When Zn$_{4}$SeTe$_{3}$ (Pmm2, #25) is calculated with N12 (remark: without LO-TO splitting), the highest Γ-point phonon frequency is 203 cm^-1.
When ZnGe$_{2}$O$_{5}$ (C2/c, #15) is calculated with r2SCAN (remark: without LO-TO splitting), the highest Γ-point phonon frequency is 892 cm^-1.
We ran r2SCAN on Cu5Ge (R32) (+2.4% biaxial strain in the (0001) plane) (remark: without LO-TO splitting) and found that its highest Γ-point phonon frequency is 245 cm^-1.
We ran PET-MAD-S 1.6 (machine-learned potential) on HgInPTe (R3m) (+3% biaxial strain in the (10-10) plane, other dimensions held) (remark: without LO-TO splitting) and found that its highest Γ-point phonon frequency is 277 cm^-1.
When MgTiTeO$_{6}$ (P312, #149) is calculated with PBEsol (remark: without LO-TO splitting), the highest Γ-point phonon frequency is 659 cm^-1.
When unstrained MnSi (B20 cubic, P213) is measured, the highest zone-centre phonon is 450.9 cm⁻¹ (single crystal, 40 K, inelastic neutron scattering). We ran PET-OMat-S (machine-learned potential) on B20 MnSi (+2.25% biaxial strain in the (001) plane) (remark: without LO-TO splitting) and found that its highest Γ-point phonon frequency is 437 cm^-1.
We ran PBEsol on RhAuCu$_{4}$ (F$\bar{4}$3m, #216) (remark: without LO-TO splitting) and found that its highest Γ-point phonon frequency is 383 cm^-1.
When Ni$_{3}$Sn (P6$_{3}$/mmc, #194) (+2.4% uniaxial strain along [1-100], other dimensions held) is calculated with r2SCAN (remark: without LO-TO splitting), the highest Γ-point phonon frequency is 262 cm^-1.